Calculated properties

With r2SCAN, we obtain for the (001) face of tetragonal IrLa5S4 (I4/mmm) a surface energy of 0.56 J/m².
With r2SCAN, we obtain for Mo3Te4 (R-3) a volume of 26.4 Å³ per atom. Measurements on it find a volume of 24.94 Å³/atom (293 K, diffraction).
With an optimally tuned hybrid with spin-orbit coupling, we obtain for hexagonal BaSHBr (P6_3mc) a calculated band gap of 6.24 eV.
Calculations on tetragonal SnBeAg2Se4 (I-4) with r2SCAN+rVV10 yield a net moment of 0.00 μB per atom.
Calculations on monoclinic Sn3S2Cl2 (C2/m) with optB86b-vdW yield an energy of formation of -0.78 eV per atom.
With PBEsol, we obtain for orthorhombic CuSmLaBaO5 (Cmmm) (temperature: 300) (remark: without scattering by spins) a lattice thermal conductivity in its best direction at 300 K by the Boltzmann equation in PBEsol of 3.13 W/(m K), a mean lattice thermal conductivity with one isotope of each element at 300 K by the Boltzmann equation in PBEsol of 2.82 W/(m K), a lattice thermal conductivity along a at 300 K by the Boltzmann equation in PBEsol of 2.75 W/(m K), a lattice thermal conductivity along b at 300 K by the Boltzmann equation in PBEsol of 2.55 W/(m K) and a lattice thermal conductivity along c at 300 K by the Boltzmann equation in PBEsol of 3.13 W/(m K).
Calculations on chalcopyrite BeSiAs2 (temperature: 300, grain: 50, mass of: Be, mass: 65.0) with Boltzmann equation in r2SCAN, with Be's mass set to 65 yield a mean lattice thermal conductivity at 300 K by the Boltzmann equation in r2SCAN, with one element's mass changed of 44.81 W/(m K), a lattice thermal conductivity in its best direction at 300 K by the Boltzmann equation in r2SCAN, with one element's mass changed of 45.53 W/(m K), a lattice thermal conductivity in its worst direction at 300 K by the Boltzmann equation in r2SCAN, with one element's mass changed of 43.35 W/(m K), a ratio of the best direction's lattice thermal conductivity to the worst's at 300 K by the Boltzmann equation in r2SCAN, with one element's mass changed of 1.05, a mean lattice thermal conductivity with one isotope of each element at 300 K by the Boltzmann equation in r2SCAN, with one element's mass changed of 44.97 W/(m K) and a mean width of the phonons, as a share of their frequency, at 300 K by the Boltzmann equation in r2SCAN, with one element's mass changed of 0.32 %.
With r2SCAN, we obtain for tetragonal Hg4MgTe5 (I-4) an electronic permittivity by r2SCAN of 12.02.
With HSE06, we obtain for double perovskite Ba2MnMoO6 (Fm-3m) (remark: without scattering by spins) a lattice thermal conductivity along a at 300 K by the Boltzmann equation in HSE06 of 3.22 W/(m K), a lattice thermal conductivity along b at 300 K by the Boltzmann equation in HSE06 of 3.22 W/(m K), a lattice thermal conductivity along c at 300 K by the Boltzmann equation in HSE06 of 3.22 W/(m K), a mean lattice thermal conductivity with one isotope of each element at 300 K by the Boltzmann equation in HSE06 of 3.23 W/(m K) and a lattice thermal conductivity in its best direction at 300 K by the Boltzmann equation in HSE06 of 3.22 W/(m K).
Calculations on orthorhombic InHgCuTe3 (C222_1) with r2SCAN yield a density of 6.60 g/cm³, an energy above competing phases of 2 meV/atom and a cohesive energy of 2.57 eV/atom.
With r2SCAN+rVV10, we obtain for orthorhombic IrSrBa2 (Immm) an energy of formation of -0.17 eV per atom.
With r2SCAN+rVV10, we obtain for Al3Bi2Te (I4/mmm) an energy of formation of 0.05 eV per atom.